At the PBE level, zinc silicon nitride (P3m1) (ε$_{biax}$ = +2.25% in the (0001) plane, all other strains zero) shows an E$_{strain}$ of 13.11 meV/atom and an average in-plane normal stress (+ tensile, − compressive) of 8.419 GPa.
At the vdW-DF level, ReS4W (#160) shows a DOS within ~0.2 eV of E$_{F}$ of 0.664 states/eV per atom.
At the r2SCAN level, cadmium sulphide (F$\bar{4}$3m) (in the CdSe lattice) shows a B$_{0}$ of 33 GPa. As measured, unstrained CdS (P63mc) has a bulk modulus of 62 GPa.
According to r2SCAN, zinc-blende GeSn has a DOS at E$_{F}$ of 0.004 states/eV per atom.
According to r2SCAN, CsCl-type HgMn (Pm-3m) has a calculated energy gap of 0.00 eV. Experimentally, it has a band gap of 0 eV (metallic, no gap).
At the PET-OMat-S (machine-learned potential) level, BrPPd$_{2}$Sb$_{2}$ (P2$_{1}$) shows a lowest optical phonon frequency at Γ (imaginary shown as negative) of 43.97 1/cm.
At the AM05 level, AlB$_{2}$InP$_{4}$ (Amm2) shows an average electron effective mass of 0.50 m0.
According to vdW-DF-cx, paraelectric lithium niobate has a calculated energy gap of 2.40 eV. In experiments on LiNbO3 (R3c), the band gap is 4.09 eV (UV absorption edge).